{"formula": "InGaSc2N4", "sg": "P3m1", "case": "on the lattice of InGaAl2N4", "xc": "r2SCAN", "remark": "without LO-TO splitting", "highest zone-center phonon frequency [cm⁻¹]": 815}
{"formula": "antiperovskite CdCNi3", "sg": "Pm-3m", "xc": "r2SCAN", "remark": "without LO-TO splitting", "highest zone-center phonon frequency [cm⁻¹]": 531}
{"formula": "InAlN2", "sg": "P3m1", "case": "+0.5% biaxial strain in the (0001) plane", "xc": "PBEsol", "remark": "without LO-TO splitting", "highest zone-center phonon frequency [cm⁻¹]": 702}
{"formula": "Ti4AlN3 MAX phase", "case": "biaxially strained by +1% in the (0001) plane", "xc": "GFN1-xTB (tight binding)", "remark": "without LO-TO splitting", "highest zone-center phonon frequency [cm⁻¹]": 474, "measured": "unstrained Ti4AlN3 (P63/mmc): highest zone-centre phonon = 596 cm⁻¹ (highest Raman-active mode, E1g, Raman spectroscopy)"}
{"formula": "PbFCl-type ZrOS", "xc": "PET-OMat-S (machine-learned potential)", "remark": "without LO-TO splitting", "highest zone-center phonon frequency [cm⁻¹]": 542}
{"formula": "rock-salt LaBi", "xc": "revPBE", "remark": "without LO-TO splitting", "highest zone-center phonon frequency [cm⁻¹]": 101}
{"formula": "ordered AlP0.5Sb0.5", "sg": "R-3m", "xc": "revPBE+D3(BJ)", "remark": "without LO-TO splitting", "highest zone-center phonon frequency [cm⁻¹]": 334}
{"formula": "zinc-blende InN", "case": "[111] axis strained uniaxially by -2%", "xc": "GFN1-xTB (tight binding)", "remark": "without LO-TO splitting", "highest zone-center phonon frequency [cm⁻¹]": 431, "measured": "InN (F-43m): highest zone-centre phonon = 457 cm⁻¹ (film, Raman scattering)"}
{"formula": "cubic La2O3", "sg": "Ia-3", "xc": "PET-MAD-S 1.6 (machine-learned potential)", "remark": "without LO-TO splitting", "highest zone-center phonon frequency [cm⁻¹]": 504, "measured": "La2O3 (P-3m1): highest zone-centre phonon = 408 cm⁻¹ (single crystal, Raman spectroscopy)"}
{"formula": "CsCl-type RbBr", "xc": "PBEsol", "remark": "without LO-TO splitting", "highest zone-center phonon frequency [cm⁻¹]": 75, "measured": "RbBr (Fm-3m): highest zone-centre phonon = 88 cm⁻¹ (film, far-infrared transmission)"}
{"formula": "MgCdZnO3", "sg": "P3m1", "case": "[0001] axis strained uniaxially by +4.5%", "xc": "PET-OMAD-S (machine-learned potential)", "remark": "without LO-TO splitting", "highest zone-center phonon frequency [cm⁻¹]": 557}
{"formula": "rock-salt NaBr", "sg": "Fm-3m", "xc": "PBE+D3(BJ)", "remark": "without LO-TO splitting", "highest zone-center phonon frequency [cm⁻¹]": 146, "measured": "NaBr (Fm-3m): highest zone-centre phonon = 135 cm⁻¹ (film, far-infrared transmission)"}
{"formula": "zinc-blende Si0.5Ge0.5", "xc": "WC", "remark": "without LO-TO splitting", "highest zone-center phonon frequency [cm⁻¹]": 409, "measured": "Si0.5Ge0.5 (diamond-type random alloy, Fd-3m): highest zone-centre phonon = 490 cm⁻¹ (film, 300 K, Raman scattering)"}
{"formula": "Sc3Ga3WO12", "sg": "R3", "xc": "PET-OMAD-S (machine-learned potential)", "remark": "without LO-TO splitting", "highest zone-center phonon frequency [cm⁻¹]": 852}
{"formula": "InGaPAs", "sg": "Pmm2", "xc": "PET-OMat-S (machine-learned potential)", "remark": "without LO-TO splitting", "highest zone-center phonon frequency [cm⁻¹]": 306}
{"formula": "Mg2ScNbO6", "sg": "P4/mmm", "xc": "SevenNet-l3i5 (machine-learned potential)", "remark": "without LO-TO splitting", "highest zone-center phonon frequency [cm⁻¹]": 793}
{"formula": "ZrGeO4", "sg": "I-4m2", "xc": "PBEsol+U", "remark": "without LO-TO splitting", "highest zone-center phonon frequency [cm⁻¹]": 718, "measured": "ZrGeO4 (I41/a): highest zone-centre phonon = 802 cm⁻¹ (powder, Raman spectroscopy)"}
{"formula": "ordered Hf0.5Zr0.5O2", "sg": "P-4m2", "case": "at 12 GPa", "xc": "CHGNet 0.3.0 (machine-learned potential)", "remark": "without LO-TO splitting", "highest zone-center phonon frequency [cm⁻¹]": 700}
{"formula": "Na3OCl", "sg": "Pm-3m", "case": "+2% biaxial strain in the (111) plane, other dimensions held", "xc": "PBEsol", "remark": "without LO-TO splitting", "highest zone-center phonon frequency [cm⁻¹]": 379}
{"formula": "InAlPAs", "sg": "R3m", "case": "biaxially strained by -1.5% in the (0001) plane", "xc": "LDA", "remark": "without LO-TO splitting", "highest zone-center phonon frequency [cm⁻¹]": 403}
{"formula": "BeTi", "sg": "Pm-3m", "xc": "PBE", "remark": "without LO-TO splitting", "highest zone-center phonon frequency [cm⁻¹]": 472}
{"formula": "In3P2Sb", "sg": "I-4m2", "xc": "TPSS", "remark": "without LO-TO splitting", "highest zone-center phonon frequency [cm⁻¹]": 292, "measured": "In3P2Sb (alloy, F-43m): highest zone-centre phonon = 295 cm⁻¹ (film, room-temperature Raman scattering)"}
{"formula": "SrGeN2", "sg": "P4/nmm", "xc": "PBE", "remark": "without LO-TO splitting", "highest zone-center phonon frequency [cm⁻¹]": 712}
{"formula": "Mo5TiN6", "sg": "P-3m1", "xc": "SevenNet-l3i5 (machine-learned potential)", "remark": "without LO-TO splitting", "highest zone-center phonon frequency [cm⁻¹]": 579}
{"formula": "NaBeSb", "sg": "P63/mmc", "case": "-2.4% (0001) biaxial strain, out-of-plane dimension fixed", "xc": "r2SCAN", "remark": "without LO-TO splitting", "highest zone-center phonon frequency [cm⁻¹]": 588}
{"formula": "HfZr2TaSi4", "sg": "Pmm2", "xc": "PET-OMat-S (machine-learned potential)", "remark": "without LO-TO splitting", "highest zone-center phonon frequency [cm⁻¹]": 372}
{"formula": "InGaAlAs3", "sg": "Imm2", "xc": "PET-OMAD-S (machine-learned potential)", "remark": "without LO-TO splitting", "highest zone-center phonon frequency [cm⁻¹]": 352}
{"formula": "ordered Ge0.25Si0.75O2", "sg": "Immm", "case": "biaxially strained by +1.5% in the (010) plane", "xc": "PET-OMat-S (machine-learned potential)", "remark": "without LO-TO splitting", "highest zone-center phonon frequency [cm⁻¹]": 847}
{"formula": "YNbO4", "sg": "P2/c", "case": "biaxially strained by -1% in the (010) plane", "xc": "PBEsol", "remark": "without LO-TO splitting", "highest zone-center phonon frequency [cm⁻¹]": 804, "measured": "unstrained YNbO4 (M fergusonite (monoclinic), C2/c): highest zone-centre phonon = 815 cm⁻¹ (powder, Raman-active modes only, Raman spectroscopy)"}
{"formula": "ordered W0.5Mo0.5Te2", "sg": "P-6m2", "xc": "LDA", "remark": "without LO-TO splitting", "highest zone-center phonon frequency [cm⁻¹]": 294}
{"formula": "Cs2PtC2", "sg": "P-3m1", "case": "[0001] axis strained uniaxially by +4.5%", "xc": "PBEsol", "remark": "without LO-TO splitting", "highest zone-center phonon frequency [cm⁻¹]": 1696, "measured": "unstrained Cs2PtC2 (P-3m1): highest zone-centre phonon = 1835 cm⁻¹ (powder, Raman)"}
{"formula": "KAgWCl6", "sg": "F-43m", "xc": "SevenNet-0 (machine-learned potential)", "remark": "without LO-TO splitting", "highest zone-center phonon frequency [cm⁻¹]": 332}